Within r2SCAN+rVV10, the barium palladium oxide Ba8PdO2 (space group #12) is found to have a bulk modulus B of 10 GPa. Nb15MoO40F (space group #5) was studied in r2SCAN, where its bulk modulus B equals 169 GPa. the barium platinum sulfide Ba6Pt2S (space group #148) was studied in r2SCAN, where its bulk modulus B equals 16 GPa. Within r2SCAN, the Sc-Pd-Al compound Sc2Pd3Al9 (space group #15) is found to have a bulk modulus B of 119 GPa. Co2Ge3Se3 (space group #148) was studied in r2SCAN, where its bulk modulus B equals 106 GPa. Within r2SCAN, Zn(IO3)2 (zinc iodate) (space group #4) is found to have a bulk modulus B of 37 GPa. Measurements on Zn(IO3)2 (P21) find a bulk modulus of 21.6 GPa (powder, high-pressure X-ray diffraction). ordered Mg1.5Zn4.5Ga (space group #71) was studied in r2SCAN, where its bulk modulus B equals 70 GPa. Within r2SCAN+U, Co3(P2O7)2 (space group #14) is found to have a bulk modulus B of 68 GPa.